Relaxed structures from a DFT study of Rh on Mo's site in MoTe2 (P63/mmc)

They can include metastable forms and reference structures, such as a clean host or a free molecule. Learned potentials proposed many of the starting structures, and made any amorphous part.

A periodic cell (Mo37RhTe76, charge +2, atomic moments summing to 0.9 μB), relaxed in r2SCAN+rVV10:
114
Lattice="-12.3977 -9.2029 0 -14.1688 6.1353 0 -7.0844 0 -14.1809" pbc="T T T"
Te -19.483 -5.02 -12.454
Te -28.358 -2.031 -12.453
Te -10.642 -2.044 -12.472
Te -12.376 1.039 -12.455
Te -21.256 4.059 -12.469
Te -17.695 4.093 -12.473
Te -26.572 -5.09 -12.423
Te -23.026 -5.089 -12.447
Te -15.939 -5.09 -12.449
Te -24.816 -2.026 -12.443
Te -21.262 -2.003 -12.442
Te -17.698 -2.006 -12.444
Te -14.152 -2.021 -12.433
Te -26.576 1.035 -12.434
Te -23.038 1.031 -12.434
Te -19.472 1.038 -12.434
Te -15.925 1.043 -12.437
Te -17.784 -8.172 -12.33
Te -8.779 1.03 -12.331
Mo -15.921 -7.118 -10.638
Rh -19.483 -6.91 -10.637
Mo -28.373 -4.064 -10.639
Mo -24.787 -4.062 -10.639
Mo -21.243 -4.056 -10.638
Mo -17.72 -4.061 -10.638
Mo -14.177 -4.071 -10.638
Mo -8.858 -1.139 -10.638
Mo -26.593 -1.016 -10.638
Mo -23.044 -1.014 -10.639
Mo -19.477 -1.005 -10.639
Mo -15.925 -1.004 -10.639
Mo -12.363 -0.995 -10.639
Mo -24.807 2.07 -10.639
Mo -21.254 2.053 -10.639
Mo -17.696 2.075 -10.638
Mo -14.142 2.051 -10.639
Mo -10.64 2.083 -10.639
Mo -19.479 4.997 -10.639
Te -17.784 -8.173 -8.945
Te -8.779 1.03 -8.946
Te -14.174 4.111 -8.856
Te -23.028 -5.089 -8.831
Te -15.939 -5.089 -8.827
Te -12.406 -5.1 -8.842
Te -19.484 -5.019 -8.821
Te -28.357 -2.032 -8.823
Te -24.816 -2.026 -8.835
Te -21.262 -2.003 -8.834
Te -17.698 -2.005 -8.835
Te -14.152 -2.021 -8.846
Te -10.642 -2.045 -8.805
Te -23.037 1.03 -8.843
Te -19.471 1.036 -8.842
Te -15.924 1.042 -8.842
Te -12.374 1.038 -8.823
Te -21.254 4.058 -8.809
Te -17.696 4.093 -8.804
Te -19.48 -7.158 -5.337
Te -15.945 -7.159 -5.345
Te -12.399 -7.157 -5.346
Te -24.796 -4.092 -5.343
Te -21.252 -4.087 -5.34
Te -17.711 -4.089 -5.34
Te -14.17 -4.088 -5.342
Te -10.625 -4.091 -5.342
Te -23.026 -1.022 -5.343
Te -19.482 -1.021 -5.341
Te -15.94 -1.022 -5.343
Te -12.397 -1.023 -5.342
Te -8.853 -1.018 -5.34
Te -5.313 -1.018 -5.339
Te -21.255 2.042 -5.339
Te -17.711 2.045 -5.342
Te -14.168 2.047 -5.344
Te -10.619 2.042 -5.346
Te -15.94 5.111 -5.341
Mo -14.17 -8.178 -3.551
Mo -24.798 -2.045 -3.551
Mo -23.025 -5.114 -3.549
Mo -19.482 -5.113 -3.544
Mo -15.94 -5.115 -3.546
Mo -12.398 -5.112 -3.549
Mo -8.858 -5.116 -3.543
Mo -21.256 -2.042 -3.545
Mo -17.711 -2.044 -3.545
Mo -14.17 -2.043 -3.546
Mo -10.626 -2.044 -3.548
Mo -7.085 -2.045 -3.546
Mo -19.482 1.023 -3.545
Mo -15.939 1.022 -3.548
Mo -12.395 1.024 -3.55
Mo -8.853 1.025 -3.541
Mo -5.313 1.025 -3.54
Mo -17.711 4.091 -3.545
Mo -14.169 4.09 -3.546
Te -12.397 -7.157 -1.756
Te -24.795 -4.089 -1.752
Te -21.254 -4.089 -1.753
Te -14.167 -4.089 -1.752
Te -10.628 -4.089 -1.751
Te -19.483 -1.022 -1.75
Te -12.396 -1.021 -1.753
Te -5.314 -1.023 -1.75
Te -17.709 2.045 -1.751
Te -14.167 2.043 -1.753
Te -10.627 2.045 -1.751
Te -15.939 5.118 -1.752
Te -15.934 -7.158 -1.746
Te -17.709 -4.091 -1.75
Te -7.084 -4.091 -1.75
Te -23.031 -1.027 -1.747
Te -15.94 -1.021 -1.749
Te -8.854 -1.023 -1.75
Te -7.082 2.047 -1.744

A periodic cell (Mo37RhTe76, charge +1), relaxed in r2SCAN+rVV10 with forces of up to 0.12 eV/Å left:
114
Lattice="-12.3977 -9.2029 0 -14.1688 6.1353 0 -7.0844 0 -14.1809" pbc="T T T"
Te -23.054 -5.098 -12.456
Te -21.274 -2.007 -12.463
Te -10.636 -2.038 -12.474
Te -12.392 1.014 -12.463
Te -21.254 4.055 -12.462
Te -17.69 4.054 -12.47
Te -17.742 -8.231 -12.361
Te -26.576 -5.124 -12.418
Te -19.53 -5.092 -12.386
Te -15.95 -5.119 -12.443
Te -28.349 -2.054 -12.442
Te -24.815 -2.038 -12.436
Te -17.716 -2.045 -12.444
Te -14.159 -2.046 -12.414
Te -26.574 1.028 -12.434
Te -23.045 1.029 -12.425
Te -19.481 1.011 -12.42
Te -15.932 1.007 -12.438
Te -8.796 1.042 -12.31
Mo -15.931 -7.158 -10.635
Rh -19.38 -7.061 -10.636
Mo -28.368 -4.101 -10.637
Mo -24.799 -4.083 -10.638
Mo -17.708 -4.08 -10.634
Mo -14.179 -4.105 -10.634
Mo -21.336 -4.017 -10.637
Mo -8.857 -1.161 -10.634
Mo -26.584 -1.021 -10.637
Mo -23.033 -1.023 -10.636
Mo -19.494 -1.047 -10.635
Mo -15.949 -1.03 -10.634
Mo -12.358 -1.007 -10.634
Mo -21.259 2.047 -10.635
Mo -17.688 2.043 -10.636
Mo -14.152 2.011 -10.635
Mo -24.817 2.081 -10.635
Mo -10.718 2.101 -10.636
Mo -19.459 4.973 -10.635
Te -8.795 1.043 -8.963
Te -17.742 -8.231 -8.909
Te -19.532 -5.093 -8.885
Te -14.158 -2.046 -8.854
Te -14.177 4.081 -8.856
Te -23.054 -5.097 -8.818
Te -15.95 -5.119 -8.826
Te -12.404 -5.109 -8.837
Te -28.347 -2.054 -8.832
Te -24.815 -2.039 -8.838
Te -21.275 -2.009 -8.809
Te -17.717 -2.045 -8.825
Te -10.636 -2.039 -8.795
Te -23.044 1.028 -8.847
Te -19.48 1.01 -8.85
Te -15.932 1.008 -8.833
Te -12.391 1.014 -8.808
Te -21.252 4.053 -8.808
Te -17.689 4.054 -8.802
Te -19.478 -7.158 -5.339
Te -15.941 -7.158 -5.343
Te -12.397 -7.157 -5.346
Te -24.797 -4.09 -5.341
Te -21.251 -4.087 -5.343
Te -17.712 -4.09 -5.343
Te -14.17 -4.087 -5.342
Te -10.624 -4.091 -5.342
Te -23.026 -1.021 -5.341
Te -19.481 -1.019 -5.341
Te -15.939 -1.022 -5.343
Te -12.397 -1.024 -5.341
Te -8.852 -1.018 -5.343
Te -5.31 -1.02 -5.339
Te -21.255 2.042 -5.34
Te -17.711 2.046 -5.341
Te -14.168 2.048 -5.343
Te -10.618 2.043 -5.346
Te -15.938 5.112 -5.34
Mo -14.167 -8.177 -3.549
Mo -23.024 -5.114 -3.548
Mo -19.481 -5.113 -3.544
Mo -15.94 -5.112 -3.546
Mo -12.398 -5.113 -3.548
Mo -8.858 -5.115 -3.541
Mo -24.797 -2.044 -3.547
Mo -21.254 -2.043 -3.545
Mo -17.711 -2.045 -3.546
Mo -14.17 -2.043 -3.544
Mo -10.625 -2.045 -3.547
Mo -7.084 -2.046 -3.547
Mo -19.482 1.024 -3.544
Mo -15.939 1.023 -3.546
Mo -12.395 1.024 -3.549
Mo -8.852 1.024 -3.542
Mo -5.312 1.025 -3.541
Mo -17.709 4.092 -3.542
Mo -14.169 4.091 -3.543
Te -12.396 -7.156 -1.751
Te -21.253 -4.09 -1.752
Te -12.394 -1.02 -1.751
Te -15.934 -7.156 -1.747
Te -24.792 -4.09 -1.749
Te -17.711 -4.09 -1.749
Te -14.166 -4.089 -1.749
Te -10.629 -4.09 -1.746
Te -7.084 -4.09 -1.747
Te -23.028 -1.026 -1.744
Te -19.482 -1.022 -1.748
Te -15.941 -1.021 -1.747
Te -8.853 -1.023 -1.749
Te -5.314 -1.023 -1.749
Te -17.708 2.045 -1.748
Te -14.166 2.043 -1.749
Te -10.625 2.045 -1.75
Te -7.082 2.047 -1.744
Te -15.938 5.12 -1.746

A periodic cell (Mo17RhTe36, charge -2, atomic moments summing to 0.9 μB), relaxed in r2SCAN+rVV10 with forces of up to 0.15 eV/Å left:
54
Lattice="10.6266 0 0 5.3133 9.2029 0 0 0 14.1809" pbc="T T T"
Te 1.973 0.919 1.607
Te 5.336 0.943 1.679
Te 8.712 1.008 1.686
Te 8.935 7.044 1.737
Te 12.373 7.092 1.722
Te 3.478 4.086 1.8
Te 7.076 4.121 1.772
Te 5.328 7.169 1.792
Te 10.599 3.807 2.15
Rh 10.7 1.33 3.286
Mo 3.653 1.984 3.519
Mo 6.926 2.086 3.525
Mo 7.237 8.188 3.49
Mo 14.069 8.199 3.51
Mo 5.295 5.088 3.557
Mo 12.395 5.22 3.645
Mo 10.652 8.124 3.563
Mo 8.743 5.174 3.669
Te 1.787 1.063 5.236
Te 8.901 1.17 5.171
Te 3.523 4.052 5.341
Te 5.335 7.225 5.25
Te 5.327 0.967 5.393
Te 7.009 4.088 5.394
Te 8.854 7.218 5.407
Te 12.429 7.221 5.423
Te 10.578 4.296 5.557
Te 3.538 2.042 8.835
Te 7.083 2.043 8.838
Te 10.625 2.039 8.835
Te 5.306 5.122 8.827
Te 8.844 5.11 8.821
Te 12.397 5.109 8.821
Te 7.077 8.184 8.838
Te 10.626 8.175 8.837
Te 14.171 8.187 8.833
Mo 1.773 1.025 10.639
Mo 5.314 1.023 10.629
Mo 8.857 1.026 10.638
Mo 3.542 4.096 10.63
Mo 7.078 4.098 10.632
Mo 10.624 4.096 10.619
Mo 8.853 7.148 10.627
Mo 5.311 7.162 10.633
Mo 12.404 7.152 10.628
Te 3.548 2.05 12.425
Te 7.077 2.049 12.425
Te 10.625 2.049 12.433
Te 5.305 5.115 12.431
Te 8.857 5.102 12.425
Te 12.387 5.103 12.426
Te 7.085 8.171 12.428
Te 10.624 8.17 12.418
Te 14.163 8.178 12.432

A periodic cell (Mo37RhTe76, atomic moments summing to 0.9 μB), relaxed in r2SCAN+rVV10:
114
Lattice="-12.3977 -9.2029 0 -14.1688 6.1353 0 -7.0844 0 -14.1809" pbc="T T T"
Te -19.509 -4.987 -12.467
Te -28.355 -2.061 -12.456
Te -10.65 -2.047 -12.459
Te -12.409 1.006 -12.48
Te -21.274 4.031 -12.469
Te -17.708 4.076 -12.472
Te -26.584 -5.124 -12.411
Te -23.029 -5.109 -12.426
Te -15.969 -5.123 -12.433
Te -24.824 -2.049 -12.436
Te -21.277 -1.992 -12.446
Te -17.716 -2.015 -12.44
Te -14.17 -2.048 -12.417
Te -26.6 1.012 -12.433
Te -23.069 1.023 -12.423
Te -19.483 1.034 -12.421
Te -15.939 1.021 -12.435
Te -17.801 -8.204 -12.302
Te -8.751 1.058 -12.265
Mo -15.905 -7.172 -10.637
Rh -19.41 -6.849 -10.637
Mo -28.383 -4.087 -10.636
Mo -24.805 -4.084 -10.636
Mo -17.734 -4.056 -10.637
Mo -14.195 -4.104 -10.635
Mo -21.272 -4.016 -10.636
Mo -8.85 -1.175 -10.635
Mo -26.6 -1.04 -10.635
Mo -23.055 -1.025 -10.636
Mo -19.494 -1.014 -10.637
Mo -15.948 -1.019 -10.635
Mo -12.383 -1.001 -10.635
Mo -21.279 2.036 -10.637
Mo -14.156 2.01 -10.635
Mo -10.737 2.033 -10.636
Mo -24.853 2.055 -10.635
Mo -17.686 2.065 -10.636
Mo -19.499 4.934 -10.637
Te -17.802 -8.204 -8.972
Te -8.75 1.058 -9.008
Te -14.17 -2.048 -8.852
Te -19.483 1.032 -8.852
Te -14.186 4.081 -8.86
Te -23.03 -5.107 -8.846
Te -15.969 -5.122 -8.839
Te -12.431 -5.124 -8.837
Te -19.509 -4.989 -8.807
Te -28.356 -2.061 -8.816
Te -24.824 -2.049 -8.837
Te -21.276 -1.994 -8.825
Te -17.717 -2.017 -8.834
Te -10.65 -2.048 -8.812
Te -23.066 1.021 -8.849
Te -15.939 1.021 -8.837
Te -12.408 1.006 -8.791
Te -21.272 4.03 -8.804
Te -17.709 4.076 -8.801
Te -19.478 -7.158 -5.34
Te -15.943 -7.16 -5.344
Te -12.398 -7.157 -5.344
Te -24.797 -4.093 -5.342
Te -21.254 -4.087 -5.341
Te -17.709 -4.09 -5.341
Te -14.17 -4.089 -5.342
Te -10.625 -4.091 -5.342
Te -23.026 -1.022 -5.341
Te -19.482 -1.021 -5.34
Te -15.94 -1.022 -5.342
Te -12.397 -1.025 -5.343
Te -8.852 -1.018 -5.344
Te -5.312 -1.02 -5.339
Te -21.255 2.039 -5.34
Te -17.712 2.045 -5.34
Te -14.169 2.047 -5.342
Te -10.618 2.043 -5.348
Te -15.938 5.111 -5.339
Mo -12.395 1.023 -3.55
Mo -14.168 -8.179 -3.548
Mo -23.025 -5.114 -3.547
Mo -19.482 -5.112 -3.546
Mo -15.94 -5.115 -3.545
Mo -12.398 -5.112 -3.546
Mo -8.858 -5.117 -3.541
Mo -24.798 -2.046 -3.547
Mo -21.256 -2.043 -3.543
Mo -17.711 -2.045 -3.544
Mo -14.17 -2.044 -3.545
Mo -10.625 -2.044 -3.548
Mo -7.085 -2.047 -3.547
Mo -19.483 1.023 -3.543
Mo -15.94 1.022 -3.545
Mo -8.852 1.024 -3.543
Mo -5.312 1.024 -3.539
Mo -17.71 4.091 -3.542
Mo -14.17 4.089 -3.541
Te -21.253 -4.091 -1.751
Te -12.395 -1.021 -1.751
Te -10.626 2.044 -1.751
Te -15.933 -7.159 -1.744
Te -12.397 -7.157 -1.749
Te -24.795 -4.09 -1.747
Te -17.71 -4.092 -1.747
Te -14.168 -4.089 -1.749
Te -10.627 -4.088 -1.748
Te -7.085 -4.092 -1.747
Te -23.03 -1.027 -1.742
Te -19.482 -1.023 -1.747
Te -15.94 -1.022 -1.747
Te -8.853 -1.023 -1.749
Te -5.314 -1.024 -1.748
Te -17.71 2.045 -1.747
Te -14.166 2.04 -1.749
Te -7.083 2.048 -1.745
Te -15.939 5.118 -1.745

A periodic cell (Mo37RhTe76, charge +2, atomic moments summing to 0.9 μB), relaxed in r2SCAN+rVV10:
114
Lattice="-12.3977 -9.2029 0 -14.1688 6.1353 0 -7.0844 0 -14.1809" pbc="T T T"
Te -23.018 -5.109 -12.457
Te -21.206 -2.051 -12.467
Te -12.369 0.996 -12.466
Te -17.591 -8.242 -12.432
Te -26.526 -5.144 -12.43
Te -15.874 -5.142 -12.444
Te -28.253 -2.072 -12.437
Te -24.745 -2.053 -12.429
Te -17.667 -2.087 -12.444
Te -14.108 -2.068 -12.42
Te -10.57 -2.045 -12.445
Te -26.5 1.019 -12.439
Te -22.972 1.008 -12.428
Te -19.435 0.981 -12.423
Te -15.895 0.983 -12.43
Te -17.643 4.042 -12.441
Te -21.196 4.064 -12.445
Te -19.471 -5.192 -12.335
Te -8.773 1.071 -12.328
Rh -19.247 -7.28 -10.632
Mo -15.86 -7.195 -10.633
Mo -28.29 -4.12 -10.633
Mo -24.759 -4.105 -10.632
Mo -17.63 -4.12 -10.633
Mo -14.109 -4.125 -10.633
Mo -21.304 -4.048 -10.632
Mo -19.439 -1.084 -10.632
Mo -15.901 -1.064 -10.632
Mo -8.79 -1.063 -10.632
Mo -26.505 -1.02 -10.633
Mo -22.957 -1.044 -10.632
Mo -12.325 -1.02 -10.632
Mo -21.197 2.032 -10.632
Mo -17.661 2.01 -10.632
Mo -14.116 2.006 -10.633
Mo -24.739 2.05 -10.633
Mo -10.686 2.081 -10.632
Mo -19.41 5.07 -10.632
Te -19.472 -5.191 -8.929
Te -8.773 1.071 -8.936
Te -17.59 -8.243 -8.833
Te -23.018 -5.109 -8.807
Te -15.873 -5.143 -8.823
Te -12.331 -5.116 -8.827
Te -28.252 -2.073 -8.829
Te -24.745 -2.053 -8.836
Te -21.207 -2.051 -8.798
Te -17.665 -2.087 -8.82
Te -14.107 -2.069 -8.845
Te -10.569 -2.045 -8.821
Te -22.972 1.007 -8.837
Te -19.435 0.982 -8.84
Te -15.893 0.983 -8.835
Te -12.37 0.996 -8.799
Te -17.643 4.042 -8.825
Te -21.196 4.064 -8.819
Te -14.129 4.058 -8.835
Te -19.481 -7.159 -5.334
Te -15.94 -7.159 -5.339
Te -12.397 -7.158 -5.343
Te -24.798 -4.09 -5.336
Te -21.252 -4.09 -5.338
Te -17.716 -4.092 -5.343
Te -14.171 -4.087 -5.341
Te -10.624 -4.089 -5.341
Te -23.025 -1.021 -5.338
Te -19.482 -1.019 -5.338
Te -15.94 -1.022 -5.34
Te -12.397 -1.024 -5.337
Te -8.855 -1.017 -5.34
Te -5.31 -1.021 -5.336
Te -21.256 2.045 -5.337
Te -17.712 2.046 -5.337
Te -14.17 2.049 -5.337
Te -10.623 2.043 -5.339
Te -15.94 5.111 -5.336
Mo -14.167 -8.178 -3.546
Mo -23.025 -5.113 -3.544
Mo -19.483 -5.114 -3.541
Mo -15.943 -5.111 -3.547
Mo -12.398 -5.112 -3.549
Mo -8.859 -5.113 -3.54
Mo -24.797 -2.044 -3.544
Mo -21.254 -2.044 -3.544
Mo -17.712 -2.046 -3.546
Mo -14.17 -2.044 -3.543
Mo -10.625 -2.046 -3.544
Mo -7.086 -2.043 -3.544
Mo -19.483 1.025 -3.542
Mo -15.941 1.023 -3.543
Mo -12.398 1.024 -3.544
Mo -8.855 1.024 -3.538
Mo -5.313 1.024 -3.54
Mo -17.71 4.092 -3.539
Mo -14.171 4.092 -3.538
Te -12.396 -7.155 -1.751
Te -14.167 -4.092 -1.751
Te -12.396 -1.022 -1.751
Te -15.936 -7.155 -1.748
Te -24.793 -4.089 -1.746
Te -21.254 -4.09 -1.749
Te -17.711 -4.089 -1.749
Te -10.631 -4.092 -1.746
Te -7.085 -4.089 -1.748
Te -23.025 -1.025 -1.746
Te -19.481 -1.021 -1.749
Te -15.941 -1.022 -1.748
Te -8.855 -1.024 -1.746
Te -5.314 -1.023 -1.747
Te -17.71 2.046 -1.746
Te -14.169 2.045 -1.746
Te -10.628 2.046 -1.747
Te -7.083 2.046 -1.743
Te -15.94 5.121 -1.743

A periodic cell (Mo17RhTe36, charge +2, net moment 1 μB), relaxed in HSE06:
54
Lattice="10.6266 0 0 5.3133 9.2029 0 0 0 14.1809" pbc="T T T"
Te 10.623 4.181 1.74
Te 5.316 7.113 1.724
Te 8.877 7.18 1.716
Te 12.379 7.183 1.74
Te 5.315 1.044 1.751
Te 3.538 4.094 1.768
Te 7.106 4.102 1.756
Te 1.679 1.021 1.878
Te 8.949 1.027 1.867
Mo 3.555 2.054 3.54
Mo 7.074 2.067 3.54
Rh 10.623 2.294 3.539
Mo 5.324 5.11 3.54
Mo 12.369 5.136 3.54
Mo 8.878 5.155 3.54
Mo 7.085 8.048 3.539
Mo 14.185 8.062 3.539
Mo 10.617 8.213 3.54
Te 1.679 1.02 5.201
Te 8.95 1.026 5.211
Te 5.316 1.044 5.329
Te 3.539 4.093 5.312
Te 7.106 4.101 5.324
Te 10.623 4.18 5.339
Te 12.38 7.182 5.34
Te 5.317 7.112 5.354
Te 8.877 7.179 5.364
Te 3.538 2.044 8.862
Te 7.087 2.044 8.862
Te 10.626 2.047 8.867
Te 5.313 5.111 8.871
Te 8.855 5.116 8.866
Te 12.398 5.116 8.865
Te 7.084 8.185 8.865
Te 10.627 8.186 8.87
Te 14.17 8.183 8.865
Mo 1.774 1.029 10.636
Mo 5.317 1.035 10.634
Mo 8.859 1.029 10.635
Mo 3.543 4.092 10.634
Mo 7.092 4.09 10.634
Mo 10.631 4.097 10.633
Mo 5.319 7.165 10.635
Mo 8.857 7.166 10.635
Mo 12.404 7.164 10.635
Te 3.539 2.046 12.407
Te 7.087 2.045 12.408
Te 10.626 2.049 12.402
Te 5.313 5.111 12.398
Te 8.856 5.115 12.401
Te 12.396 5.116 12.404
Te 7.084 8.184 12.405
Te 10.627 8.187 12.399
Te 14.169 8.183 12.404

A periodic cell (Mo17RhTe36, net moment 1 μB), relaxed in HSE06 with forces of up to 0.18 eV/Å left:
54
Lattice="10.6266 0 0 5.3133 9.2029 0 0 0 14.1809" pbc="T T T"
Te 5.271 1.012 1.69
Te 10.627 4.202 1.726
Te 8.895 7.184 1.706
Te 12.364 7.184 1.744
Te 3.535 4.074 1.788
Te 7.135 4.087 1.811
Te 5.319 7.102 1.753
Te 1.682 0.994 1.894
Te 8.968 1.065 1.935
Mo 3.572 2.008 3.542
Mo 6.93 1.977 3.541
Rh 10.727 2.351 3.541
Mo 5.31 5.092 3.542
Mo 12.361 5.13 3.542
Mo 8.939 5.207 3.542
Mo 7.141 8.016 3.541
Mo 14.14 8.046 3.542
Mo 10.602 8.235 3.542
Te 8.968 1.066 5.148
Te 1.683 0.993 5.189
Te 3.536 4.074 5.296
Te 7.135 4.085 5.271
Te 5.321 7.102 5.33
Te 12.365 7.184 5.34
Te 5.273 1.012 5.393
Te 10.626 4.201 5.357
Te 8.895 7.184 5.377
Te 3.535 2.037 8.86
Te 7.085 2.037 8.859
Te 10.623 2.041 8.862
Te 5.312 5.101 8.86
Te 8.851 5.109 8.864
Te 12.397 5.108 8.862
Te 7.08 8.177 8.861
Te 10.625 8.176 8.866
Te 14.17 8.176 8.86
Mo 1.769 1.021 10.633
Mo 5.315 1.024 10.632
Mo 8.858 1.021 10.633
Mo 3.544 4.085 10.632
Mo 7.086 4.084 10.633
Mo 10.629 4.09 10.632
Mo 5.315 7.152 10.632
Mo 8.854 7.159 10.633
Mo 12.403 7.157 10.632
Te 3.536 2.038 12.405
Te 7.085 2.037 12.406
Te 10.623 2.041 12.403
Te 5.311 5.102 12.404
Te 8.851 5.108 12.401
Te 12.398 5.108 12.402
Te 7.08 8.176 12.404
Te 10.626 8.176 12.399
Te 14.169 8.175 12.404

A periodic cell (Mo17RhTe36, charge -1, net moment 2 μB), relaxed in HSE06:
54
Lattice="10.6266 0 0 5.3133 9.2029 0 0 0 14.1809" pbc="T T T"
Te 8.927 7.167 1.61
Te 5.306 0.984 1.726
Te 12.358 7.146 1.693
Te 1.796 0.938 1.821
Te 3.516 4.077 1.798
Te 7.065 4.102 1.771
Te 10.543 4.14 1.847
Te 5.325 7.203 1.842
Te 8.981 1.112 1.954
Mo 3.574 1.984 3.542
Mo 6.948 2.035 3.542
Rh 10.892 2.175 3.542
Mo 5.306 5.093 3.542
Mo 12.364 5.175 3.542
Mo 8.745 5.316 3.542
Mo 7.322 8.037 3.542
Mo 10.62 8.134 3.542
Mo 14.005 8.091 3.542
Te 8.981 1.112 5.13
Te 10.543 4.139 5.237
Te 5.326 7.201 5.243
Te 1.795 0.939 5.263
Te 3.517 4.077 5.286
Te 7.065 4.101 5.312
Te 5.306 0.984 5.357
Te 12.357 7.145 5.392
Te 8.926 7.168 5.474
Te 3.536 2.042 8.857
Te 7.082 2.044 8.858
Te 10.623 2.042 8.858
Te 5.303 5.11 8.856
Te 8.847 5.107 8.862
Te 12.391 5.108 8.857
Te 7.077 8.177 8.86
Te 10.625 8.181 8.866
Te 14.165 8.181 8.857
Mo 1.77 1.024 10.633
Mo 5.313 1.029 10.632
Mo 8.857 1.026 10.632
Mo 3.538 4.09 10.632
Mo 7.077 4.092 10.633
Mo 10.625 4.089 10.631
Mo 5.309 7.158 10.631
Mo 8.853 7.158 10.632
Mo 12.401 7.157 10.632
Te 3.537 2.042 12.408
Te 7.082 2.043 12.407
Te 10.623 2.042 12.406
Te 5.302 5.112 12.408
Te 8.848 5.106 12.402
Te 12.391 5.107 12.406
Te 7.077 8.176 12.404
Te 10.626 8.18 12.399
Te 14.166 8.181 12.407

A periodic cell (Mo17RhTe36, charge -2, net moment 1 μB), relaxed in HSE06 with forces of up to 0.15 eV/Å left:
54
Lattice="10.6266 0 0 5.3133 9.2029 0 0 0 14.1809" pbc="T T T"
Te 8.948 7.164 1.614
Te 12.356 7.194 1.628
Te 5.302 0.966 1.685
Te 1.789 0.94 1.833
Te 3.511 4.065 1.825
Te 7.093 4.09 1.799
Te 8.924 1.072 1.937
Te 10.614 4.12 1.879
Te 5.324 7.21 1.852
Mo 3.619 1.932 3.542
Mo 6.909 1.976 3.542
Rh 10.804 2.087 3.541
Mo 5.315 5.101 3.542
Mo 8.811 5.331 3.541
Mo 12.407 5.33 3.542
Mo 7.326 8.038 3.542
Mo 10.638 8.145 3.542
Mo 13.963 8.083 3.543
Te 8.926 1.073 5.148
Te 10.613 4.119 5.203
Te 5.325 7.208 5.233
Te 1.787 0.94 5.252
Te 3.511 4.065 5.259
Te 7.094 4.089 5.283
Te 5.302 0.966 5.399
Te 8.948 7.164 5.47
Te 12.355 7.193 5.457
Te 3.543 2.041 8.855
Te 7.087 2.044 8.857
Te 10.631 2.042 8.857
Te 5.312 5.108 8.852
Te 8.855 5.104 8.86
Te 12.401 5.107 8.857
Te 7.085 8.175 8.856
Te 10.629 8.18 8.864
Te 14.176 8.181 8.857
Mo 1.777 1.021 10.632
Mo 5.318 1.028 10.633
Mo 8.864 1.027 10.632
Mo 3.549 4.09 10.633
Mo 7.083 4.091 10.633
Mo 10.634 4.088 10.632
Mo 5.32 7.154 10.631
Mo 8.859 7.156 10.632
Mo 12.408 7.158 10.632
Te 3.542 2.041 12.41
Te 7.088 2.043 12.408
Te 10.631 2.041 12.408
Te 5.311 5.11 12.413
Te 8.856 5.104 12.406
Te 12.4 5.107 12.408
Te 7.085 8.174 12.408
Te 10.631 8.177 12.4
Te 14.176 8.18 12.407

A periodic cell (Mo17RhTe36, charge +3), relaxed in HSE06:
54
Lattice="10.6266 0 0 5.3133 9.2029 0 0 0 14.1809" pbc="T T T"
Te 8.888 7.18 1.749
Te 5.326 1.027 1.815
Te 3.551 4.097 1.807
Te 7.093 4.111 1.797
Te 5.333 7.151 1.797
Te 12.403 7.171 1.802
Te 1.77 1.002 1.868
Te 8.898 1.041 1.857
Te 10.612 4.118 1.862
Mo 3.556 2.057 3.6
Mo 7.087 2.073 3.602
Rh 10.655 2.079 3.555
Mo 5.321 5.112 3.583
Mo 12.42 5.134 3.597
Mo 8.809 5.196 3.598
Mo 7.129 8.097 3.598
Mo 10.623 8.176 3.59
Mo 14.186 8.153 3.599
Te 1.745 1.012 5.302
Te 8.924 1.054 5.312
Te 10.611 4.096 5.301
Te 5.329 1.031 5.367
Te 3.557 4.102 5.377
Te 7.089 4.112 5.386
Te 5.331 7.145 5.384
Te 8.883 7.177 5.435
Te 12.407 7.172 5.379
Te 3.526 2.028 8.818
Te 7.08 2.029 8.82
Te 10.619 2.035 8.827
Te 5.302 5.105 8.825
Te 8.852 5.102 8.819
Te 12.382 5.102 8.818
Te 7.076 8.181 8.821
Te 10.617 8.174 8.824
Te 14.158 8.179 8.817
Mo 1.765 1.021 10.592
Mo 5.308 1.021 10.582
Mo 8.853 1.018 10.589
Mo 3.534 4.083 10.578
Mo 7.084 4.085 10.577
Mo 10.623 4.086 10.585
Mo 5.308 7.161 10.579
Mo 8.85 7.155 10.578
Mo 12.394 7.156 10.579
Te 5.303 5.104 12.345
Te 10.617 8.174 12.35
Te 3.533 2.04 12.357
Te 7.074 2.041 12.355
Te 10.616 2.039 12.36
Te 8.845 5.106 12.352
Te 12.389 5.106 12.353
Te 7.074 8.171 12.354
Te 14.157 8.171 12.355

A periodic cell (Mo17RhTe36, charge +3), relaxed in HSE06 with forces of up to 0.12 eV/Å left:
54
Lattice="10.6266 0 0 5.3133 9.2029 0 0 0 14.1809" pbc="T T T"
Te 8.887 7.182 1.737
Te 5.326 1.038 1.802
Te 3.543 4.091 1.791
Te 7.116 4.099 1.783
Te 10.63 4.178 1.802
Te 5.325 7.105 1.766
Te 12.393 7.184 1.767
Te 1.691 1.01 1.904
Te 8.958 1.029 1.887
Mo 3.547 2.06 3.57
Mo 7.101 2.074 3.57
Rh 10.638 2.263 3.576
Mo 5.327 5.088 3.571
Mo 12.397 5.147 3.572
Mo 8.866 5.177 3.57
Mo 7.106 8.045 3.57
Mo 14.188 8.075 3.569
Mo 10.626 8.191 3.572
Te 1.696 1.009 5.241
Te 5.326 1.04 5.34
Te 8.953 1.029 5.257
Te 3.544 4.091 5.348
Te 10.628 4.183 5.344
Te 7.115 4.101 5.356
Te 5.325 7.107 5.372
Te 8.885 7.186 5.403
Te 12.394 7.187 5.374
Te 3.528 2.035 8.835
Te 7.075 2.034 8.835
Te 10.616 2.037 8.842
Te 5.302 5.1 8.843
Te 8.844 5.106 8.84
Te 12.388 5.105 8.839
Te 7.072 8.173 8.839
Te 10.618 8.175 8.844
Te 14.159 8.172 8.839
Mo 1.766 1.015 10.603
Mo 5.308 1.022 10.601
Mo 8.851 1.016 10.602
Mo 3.535 4.08 10.602
Mo 7.082 4.079 10.602
Mo 10.622 4.085 10.601
Mo 5.308 7.151 10.602
Mo 8.85 7.153 10.602
Mo 12.397 7.151 10.603
Te 3.533 2.03 12.374
Te 7.077 2.03 12.374
Te 10.618 2.033 12.369
Te 5.305 5.096 12.367
Te 8.847 5.099 12.369
Te 12.389 5.099 12.371
Te 7.075 8.167 12.372
Te 10.62 8.171 12.367
Te 14.163 8.167 12.372
